First-principles data

Formula; Space group; System; Method; Result; experiment
β-O₅V₂; P2₁/m, no. 11; under biaxial strain of +2.4% in the (001) plane, other dimensions fixed; HSE06+D3(BJ); "calculated minimum direct band gap 3.335 eV; E(ε) − E(0) 10.28 meV atom⁻¹; mean in-plane stress (negative in compression) 5.543 GPa"; unstrained O5V2 (Pmmn): smallest direct gap 2.3 eV (powder, diffuse reflectance)
YHBrI; P63mc; +2% uniaxial strain along [0001], other dimensions held; RS-DDH; calculated minimum direct band gap 4.821 eV; -
monoclinic ordered Cs₀.₅K₀.₅AsO₂; C2, no. 5; lattice fixed to that of CsKSb₂O₄; TASK; calculated minimum direct band gap 3.594 eV; -
tetragonal AgAlSe₂; I4̄2d, no. 122; lattice fixed to that of AgAlS₂; B1WC; calculated minimum direct band gap 2.706 eV; unstrained AgAlSe2 (I-42d): band gap 2.55 eV
LiBeP; P4/nmm; +1.5% uniaxial strain along [001]; mBJ; calculated minimum direct band gap 2.233 eV; -
cubic BeCuP; F4̄3m, no. 216; -; HSE; calculated minimum direct band gap 2.333 eV; -
scheelite-type BaO₄W; I4₁/a, no. 88; -; rev-vdW-DF2; calculated minimum direct band gap 4.753 eV; -
rhombohedral Bi₂GeTe₄; R3̄m, no. 166; -1% [0001] uniaxial strain; r²SCAN+rVV10; calculated minimum direct band gap 0.804 eV; unstrained Bi2GeTe4 (R-3m): band gap 0.2 eV (0 K)
GeO2; Pna21; +0.5% uniaxial strain along [100]; HSE; "calculated minimum direct band gap 5.777 eV; E(ε) − E(0) 0.059 meV atom⁻¹; σ (uniaxial, tension positive) 0.232 GPa"; unstrained GeO2 (rutile, P42/mnm): optical gap 5.35 eV (direct-allowed transition)
monoclinic Li₂Na₂O₄Ti; C2/m, no. 12; lattice fixed to that of Na₂Li₂HfO₄; GGA-PBEsol; calculated minimum direct band gap 2.707 eV; -
orthorhombic PbSe₂Te₂Zn₃; Amm2, no. 38; -; HSE; "calculated minimum direct band gap 2.072 eV; mh* (harmonic average over directions) 0.571 m₀"; -
α-BaHfO₈P₂; -; -0.75% [001] uniaxial strain; HSE; calculated minimum direct band gap 6.915 eV; -
triclinic ordered Zn₀.₅Cd₀.₅SnP₁.₅As₀.₅; P1, no. 1; -; HSE; "calculated minimum direct band gap 1.125 eV; mh* (harmonic average over directions) 0.163 m₀"; -
CaO; P63/mmc; +1.5% biaxial strain in the (0001) plane; HISS; calculated minimum direct band gap 5.798 eV; unstrained CaO (NaCl structure, Fm-3m): smallest direct gap 6.88 eV (2 K, at X)
monoclinic AsBrCdS₂; C2/m, no. 12; -; AM05; calculated minimum direct band gap 1.178 eV; -
tetragonal AlAuMg₂Te₄; I4̄2m, no. 121; -; HSE; calculated minimum direct band gap 2.039 eV; -
stannite Ag₂S₄SnZn; -; -1% biaxial strain parallel to (110); HSE; "calculated minimum direct band gap 1.377 eV; E(ε) − E(0) 1.504 meV atom⁻¹; mean in-plane stress (negative in compression) -1.035 GPa"; -
tetragonal Al₃BN₂P₂; P4̄m2, no. 115; -; HSE; calculated minimum direct band gap 1.158 eV; -
orthorhombic GaInS₃; Cmc2₁, no. 36; -; DD-r²SCANH; calculated minimum direct band gap 3.417 eV; GaInS3 (P61): band gap 2.73 eV (imaging spectroscopic ellipsometry)
hexagonal In₂RbSe₄Tl; P6̄m2, no. 187; -; MS2; calculated minimum direct band gap 1.382 eV; -
hexagonal BMg₃N₃; -; pressure: 8 GPa; SOGGA; calculated minimum direct band gap 1.286 eV; -
NaLiTe; P4/nmm; -; optB88-vdW; calculated minimum direct band gap 2.448 eV; -
Li2CaI4; C2/m; -; DFT-LDA; calculated minimum direct band gap 3.760 eV; -
tetragonal As₄BeHgSn₂; I4̄2m, no. 121; -; HSE; calculated minimum direct band gap 0.443 eV; -